r2SCAN gives monoclinic MnFeO<sub>2</sub> (Cc, monoclinic) a mean atomic volume of 12.0 Å3/atom. r2SCAN gives B31 manganese phosphide a highest magnetic moment on any atom of 2.25 μ_B, a saturation magnetisation μ_0M_s of 0.00 T, an absolute spin polarisation at the Fermi level of 0.0 % and a lowest energy among non-FM spin configurations, referenced to FM of -26 meV per magnetic atom. In experiments on it, the ordered moment is 1.29 μB (for Mn, roughly, in the ferromagnetic phase) and the saturation moment per atom is 0.65 μB (saturation moment per Mn atom). r2SCAN gives tetragonal Nd<sub>2</sub>CrO<sub>4</sub> (I4/mmm, tetragonal) (remark: 4f moments left out) a highest magnetic moment on any atom of 2.85 μ_B, a saturation magnetisation μ_0M_s of 0.00 T and a lowest energy among non-FM spin configurations, referenced to FM of -125 meV per magnetic atom. BEEF-vdW gives tetragonal NdCr<sub>2</sub>AsO (I4<sub>1</sub>/amd, tetragonal) a calculated density of 6.58 g/cc. r2SCAN gives monoclinic Co<sub>5</sub>Si<sub>2</sub> (C2/m, monoclinic) a calculated density of 7.80 g/cc, an E<sub>compound</sub> − E<sub>competing</sub> phases of 24 meV/atom, an E<sub>coh</sub> of 4.96 eV per atom and a total density of states (TDOS) at E<sub>F</sub> of 0.46 per eV per atom. r2SCAN+U predicts that rhombohedral FeAlO<sub>3</sub> (R3c, rhombohedral) has an enthalpy of formation of -2.52 eV per atom. r2SCAN predicts that tetragonal CrNi<sub>3</sub>Cu<sub>2</sub>Al<sub>4</sub> (P4/mmm, tetragonal) has a magnetic moment of 0.00 μB per atom. r2SCAN+U+rVV10 gives tetragonal Cs<sub>2</sub>MnCl<sub>5</sub> (P4/mmm, tetragonal) a minimal coincident interface area (MCIA) with ZnO(0001) at 2% tolerance of 48 Å². r2SCAN predicts that Mg2NiCo2Se5 (P-4m2) has a calculated density of 4.49 g/cc, an E<sub>compound</sub> − E<sub>competing</sub> phases of 73 meV/atom, an E<sub>coh</sub> of 3.73 eV per atom and a total density of states (TDOS) at E<sub>F</sub> of 0.13 per eV per atom. r2SCAN gives Heusler Co<sub>2</sub>TaAl an enthalpy of formation of -0.50 eV per atom. r2SCAN gives KCo2Se2 (I4/mmm) an enthalpy of formation of -0.60 eV per atom. r2SCAN predicts that orthorhombic Li<sub>2</sub>MgF<sub>4</sub> (Imma, orthorhombic) has a calculated density of 2.71 g/cc, an E<sub>compound</sub> − E<sub>competing</sub> phases of 22 meV/atom and an E<sub>coh</sub> of 4.63 eV per atom. r2SCAN predicts that hexagonal CeNiP (P6<sub>3</sub>/mmc, hexagonal) has an in-plane strain for the best simple symmetry-conserving match to (111)-oriented GaAs of 1.6 %. r2SCAN gives MgMnSi (P4/nmm) a mean atomic volume of 16.7 Å3/atom. r2SCAN predicts that BaSrAlO2(BO3) (P4bm) has a mean atomic volume of 12.5 Å3/atom. r2SCAN gives tetragonal cobalt(II) sulfide an E<sub>compound</sub> − E<sub>competing</sub> phases of 146 meV/atom. r2SCAN+U gives tetragonal KCoO<sub>2</sub> (I-42d, tetragonal) a calculated density of 3.65 g/cc and an E<sub>compound</sub> − E<sub>competing</sub> phases of 18 meV/atom. Experimentally, KCoO2 (tetragonal, P4/nmm) has a density of 3.65 g/cm³ (powder, directly measured, not X-ray density). HSE06 gives zinc-blende manganese selenide (F-43m, cubic) an enthalpy of formation of -1.07 eV per atom. In experiments on MnSe (Fm-3m), the formation enthalpy is -156 kJ/mol (give or take 0.054, at 298 K, by Knudsen effusion). PBEsol predicts that hexagonal LiF (lithium fluoride) (P6<sub>3</sub>/mmc, hexagonal) (partner: Li(001)) has a DFT-PBEsol W<sub>adh</sub> for the interface with Li(001) of 0.60 J/m^2, a PBEsol-calculated adhesion-to-cohesion ratio for contact with lithium (001) of 0.62 and a specific interfacial energy with the (001) face of lithium using the PBEsol functional of 0.56 J/m^2. r2SCAN gives tetragonal RaFe<sub>2</sub>AsP (I4mm, tetragonal) a calculated density of 6.89 g/cc, an E<sub>compound</sub> − E<sub>competing</sub> phases of 5 meV/atom, an E<sub>coh</sub> of 4.09 eV per atom and a total density of states (TDOS) at E<sub>F</sub> of 0.07 per eV per atom. r2SCAN gives SrTc2O6 (P42/mnm) a strain ε of the best symmetry-retaining coincidence lattice with Ni(001) of 1.2 %, a minimum matching area on Ni(001) within 2% lattice mismatch of 24 Å², an epitaxial strain on Ni(001) (best simple symmetry-preserving lattice match) of 1.2 % and an ε<sub>misfit</sub> on Ni(001) (best simple lattice match) of 1.2 %. r2SCAN gives CsFe2PTe (I4mm) a magnetic moment of 0.00 μB per atom. r2SCAN gives tetragonal BaLaMgO<sub>2</sub>(BO<sub>3</sub>) (P4bm, tetragonal) a mean atomic volume of 13.1 Å3/atom. r2SCAN predicts that tetragonal CsFe<sub>2</sub>AsSe (I4mm, tetragonal) has a calculated density of 5.38 g/cc and an E<sub>coh</sub> of 3.65 eV per atom.